Simulation summary

Li2BeGeO4 (P21/c) by r2SCAN+rVV10 => E_form -2.38 eV/atom
monoclinic iron ruthenium oxide FeRuO4 (P21/c) by r2SCAN+U => E_form -1.39 eV/atom
MoMn3B4 (Pmn21) by DFT (r2SCAN) => magnetic moment 0.90 μB/atom
B1 lithium fluoride by the Bethe-Salpeter equation (on r2SCAN's bands) => lowest singlet exciton binding energy from the Bethe–Salpeter equation 2.342 eV, E(first bright exciton) − E(S_1) 0.000 meV, E(first non-dark singlet) − E(S_1) 0.000 meV, total oscillator strength of the lowest bright exciton 28.92 per nm³, f_osc (first bright exciton, optimal polarization) 28.9 per nm³, exciton singlet–triplet splitting 393.9 meV [measured: exciton binding energy 1800 meV]
Ni2O(PO4) (I41/amd) by DFT (PBE) => site magnetic moment (max.) 1.25 μB, saturation magnetization 0.00 T, spin polarization ratio at the Fermi energy (absolute value) 0.0 %, E(lowest non-FM order) − E(FM) -25 meV per magnetic atom
cubic potassium dodecahydrododecaborate (K2B12H12) (Fm-3) by r2SCAN+rVV10 => average volume per atom 10.9 Å^3/atom [measured: volume 11.55 Å³/atom (diffraction)]
monoclinic NbVOCl5 (Cc) by DFT (PBE) => site magnetic moment (max.) 1.68 μB, saturation magnetization 0.17 T, E(lowest non-FM order) − E(FM) 14 meV per magnetic atom
orthorhombic hafnium tantalum nickel silicide HfTa2Ni2Si3 (Cmcm) by DFT (PBE) => average volume per atom 14.4 Å^3/atom